First-principles data

| Formula | Space group | System | Method | Remark | Result | measured |
|---|---|---|---|---|---|---|
| Nb | R-3m | - | SevenNet-0 (machine-learned potential) | - | mean atomic volume 19.0 Å³/atom | Nb (Im-3m): volume = 18.07 Å³/atom (diffraction) |
| MgCdZnSe3 | Imm2 | - | PBEsol | - | direction-averaged hole mass mh (harmonic mean) 0.297 m_e; GH 18.10 GPa; Hill-averaged Young's modulus 48.91 GPa; Poisson's ratio νH in the Hill approximation 0.351; longitudinal wave velocity of the polycrystalline aggregate 4.070 km s⁻¹ | - |
| CdZn3SnO6 | R3m | +4.5% shear strain between [1-100] and [0001] | WC | - | calculated band gap Eg 0.00 eV | - |
| Cu | Fm-3m | - | GFN1-xTB (tight binding) | - | longitudinal wave velocity of the polycrystalline aggregate 3.538 km s⁻¹; speed of sound (shear waves, polycrystal) 1.487 km s⁻¹; Debye temperature from elastic constants 207.9 K | longitudinal speed of sound = 5.01 km/s (approximate), transverse speed of sound = 2325 m/s (298 K, annealed), Debye temperature = 343 K (fcc) |
| LiAg2TlSe2 | P-3m1 | - | r2SCAN | doubtful | direction-averaged hole mass mh (harmonic mean) 0.138 m_e | - |
| inverse Heusler Ti2FeGa | F-43m | -1.2% uniaxial strain along [111] | r2SCAN | - | a-axis length 6.033 Å; ρ 6.696 g/cm3; average nearest-neighbor distance 2.568 Å; minimum first-shell coordination distance d_min of Fe 2.542 Å; first-shell Fe bond distance (max.) 2.636 Å; average transverse strain 0.476 % | - |
| MnNi2Pd2Cu3 | P4mm | - | PET-OMat-S (machine-learned potential) | - | mean atomic volume 12.6 Å³/atom | - |
| TaTi5 | P6/mmm | - | r2SCAN | - | formation energy per atom 0.02 eV atom⁻¹ | - |
| V3N | P-6m2 | on the lattice of Mn3N | LDA | - | mean density of states in a window of roughly ±0.2 eV centred on EF 1.133 states/eV per atom; mean Fermi velocity ⟨vF⟩ 2.171 10⁵ m/s | - |
| AuTaBr6 | R-3 | at 2 GPa | PBEsol | - | mean atomic volume 25.7 Å³/atom | - |
| TaMo | Pm-3m | - | PBEsol | - | calculated band gap Eg 0.00 eV | - |
| Al2SeSCl2 | Pm | +2.4% uniaxial strain along [010] | PBEsol+D3(BJ) | - | mean atomic volume 23.5 Å³/atom | - |
| LiCa2AgCl6 | R3 | +2% biaxial strain in the (0001) plane | rSCAN | doubtful | direction-averaged hole mass mh (harmonic mean) 3.465 m_e | - |
| InGa4P2As3 | Imm2 | - | PBEsol | - | conduction-band effective mass 0.04 m_e | - |
| ordered CsCaAs0.25P0.25Sb0.5 | Aem2 | at 3 GPa | PET-OMAD-S (machine-learned potential) | - | mean atomic volume 33.9 Å³/atom | - |
| SrInAlF6 | P312 | - | PET-MAD-S 1.6 (machine-learned potential) | - | elastic stiffness c11 58.26 GPa; elastic stiffness c12 74.81 GPa; elastic stiffness c13 20.69 GPa; elastic stiffness c33 23.82 GPa; elastic stiffness c44 7.82 GPa | - |
| Cu3Rh2PtNi2 | Cm | - | r2SCAN | - | net spin moment 0.36 Bohr magnetons per atom | - |
| ordered In0.125Ga0.125Al0.75Sb | Cm | - | PBEsol | - | mean atomic volume 29.8 Å³/atom | - |
| vanadium disulfide (VS2) | Pa-3 | spins tetrahedral | PBEsol | - | largest on-site spin moment 2.157 Bohr magnetons; relative energy (FM start = 0) 62.96 meV per V atom | - |
| CrAu3 | I4/mmm | - | PBEsol | - | mean density of states in a window of roughly ±0.2 eV centred on EF 0.391 states/eV per atom; spin polarisation near the Fermi level 17.83 %; largest on-site spin moment 3.563 Bohr magnetons | - |
| TaMoS2Se2 | - | two-dimensional crystal | PBEsol | - | mean density of states in a window of roughly ±0.2 eV centred on EF 0.568 states/eV per atom | - |
| beta-W-type Nb3In | - | -0.75% uniaxial strain along [110] | PET-OMat-S (machine-learned potential) | - | ΔE vs. the undeformed cell -0.338 meV/atom; axial stress under uniaxial loading (tensile positive) 0.503 GPa | - |
| ordered PbS0.25Se0.5Te0.25 | I-42m | - | TM | - | conduction-band effective mass 0.45 m_e | - |
| LuRh2Ni | P4/mmm | - | PET-OMat-S (machine-learned potential) | - | mean atomic volume 15.2 Å³/atom | - |